Simulation summary

Crystal, Symmetry, System, experimental value, Theory, Remark, Result
Ag2PbSe3, "Cmc2_1, orthorhombic", -, -, r2SCAN+rVV10, -, E_f -0.1 eV atom⁻¹
Er7In9O24, "R-3, rhombohedral", -, -, r²SCAN, -, Fröhlich αe 1.27; large electron polaron binding energy 89.9 meV; mp* (large electron polaron) 0.397 mₑ; average energy of the polar LO modes 70 meV; optical dielectric constant entering the Fröhlich polaron model 4.03; static dielectric constant used in the polaron calculation 11.5
ScZrN2, "P4/mmm, tetragonal", spin-orbit: if heavy, -, r²SCAN, -, "phonon-limited resistivity at 300 K along the most conductive direction (r2SCAN, with any spin-orbit correction) 10.12 μΩ cm; maximum-to-minimum directional resistivity ratio from r2SCAN with any spin-orbit coupling correction 1.09; r2SCAN Ziman electron-phonon resistivity at 77 K, SOC-corrected where applicable 0.56 μΩ cm; phonon-limited TCR at 300 K 0.482 % per K; r2SCAN Drude scattering time τ of electrons at 300 K, including any SOC correction 10.3 fs; unscreened plasma frequency (r2SCAN, spin-orbit corrected where applicable) 6.65 eV"
SnGeTe2, "Cc, monoclinic", -, -, r²SCAN, -, ρ_calc 5.99 g/cm³; E_hull (compound itself excluded from the hull) 32 meV/atom; cohesion energy 3.05 eV atom⁻¹
Zn3AsP, "P4_2/nmc, tetragonal", (101)-oriented surface, -, r²SCAN, -, E_surf 0.4 J m-2
Hf2ZrO3, P-62m, -, -, r²SCAN, -, r2SCAN full-QHA average linear CTE at 300 K 6.9 ×10⁻⁶ K⁻¹; fraction of the positive contribution to thermal expansion canceled by modes with negative Grüneisen parameters at 300 K (r2SCAN) 0.00 %; lowest principal thermal expansivity at 300 K from r²SCAN 5.3 ×10⁻⁶ K⁻¹; largest principal value of the r²SCAN thermal expansion tensor at 300 K 9.5 ×10⁻⁶ K⁻¹
Pb3Sb4O9, "R3, rhombohedral", temperature: 300, -, r²SCAN, -, κL along c at 300 K (r2SCAN-BTE) 0.62 W/(m·K)
CsGe2Br5, "P1, triclinic", -, -, r2SCAN+rVV10, -, ρ_calc 4.15 g/cm³; E_hull (compound itself excluded from the hull) 13 meV/atom; cohesion energy 3.00 eV atom⁻¹
Cd3Zn5Br16, "C2, monoclinic", (12-1)-oriented surface, -, r2SCAN+rVV10, -, E_surf 0.2 J m-2
Ta2Ru4CdSn, "I4_1/amd, tetragonal", temperature: 300, -, "Boltzmann equation in PET-MAD, on a structure that the potential relaxed and DFT didn't", without scattering by electrons, "κph,b (300 K, MLIP + BTE) 14.62 W/(m·K); MLIP-based BTE lattice thermal conductivity along c at 300 K 14.21 W/(m·K)"
Sc3MoN4, "Pm-3m, cubic", -, -, r²SCAN, -, magnetic moment per atom 0.0 Bohr magnetons per atom
Al32O47, "P2, monoclinic", -, -, r²SCAN, -, bulk modulus K 250 GPa
ω-Zr, P6/mmm, (20-21) surface, Zr (P63/mmc): work function = 4.2 eV, r2SCAN+D4, -, work function Φ 3.2 eV
Fe3CoSi4, "P3, trigonal", -, -, GGA-PBEsol, -, E_f -0.6 eV atom⁻¹
RhSiSe, P21/c, -, -, r2SCAN+rVV10, -, bulk modulus K 144 GPa
Mg6In2N, "P4/mmm, tetragonal", (001)-oriented surface, -, r²SCAN, -, E_surf 0.8 J m-2
HfZr3N4, "P-3m1, trigonal", (01-11)-oriented surface, -, r²SCAN, -, E_surf 2.2 J m-2
GaF3, R-3c, -, "bulk modulus = 28 GPa (powder, angle-dispersive X-ray diffraction up to 10 GPa)", r²SCAN, -, bulk modulus K 43 GPa
ε1-Cu3Ge, Pmmn, -, -, r²SCAN, -, elastic shear modulus 52 GPa; Young's modulus E 140 GPa
Ba2HgSbO6, "Fm-3m, cubic", -, -, r²SCAN, -, vF (rms) 4.05 10⁵ m/s; Drude plasma frequency for E ∥ a 2.82 eV; b-axis plasma energy ħω_p 2.82 eV; plasma frequency along the c axis 2.82 eV
double perovskite barium magnesium tungstate, "Fm-3m, cubic", -, -, r2SCANh, -, calculated minimum direct energy gap 4.23 eV; ρ_calc 7.24 g/cm³; E_hull (compound itself excluded from the hull) -53 meV/atom
NaY2InS4, "R-3m, rhombohedral", -, -, r²SCAN, -, elastic shear modulus 29 GPa; Young's modulus E 73 GPa
CoSbTe, P213, -, -, HSE, -, calculated band gap Eg 0.8 eV
LiZn2Ge, "Fm-3m, cubic", (331)-oriented surface, -, r²SCAN, perhaps lowered by a distortion, E_surf 0.1 J m-2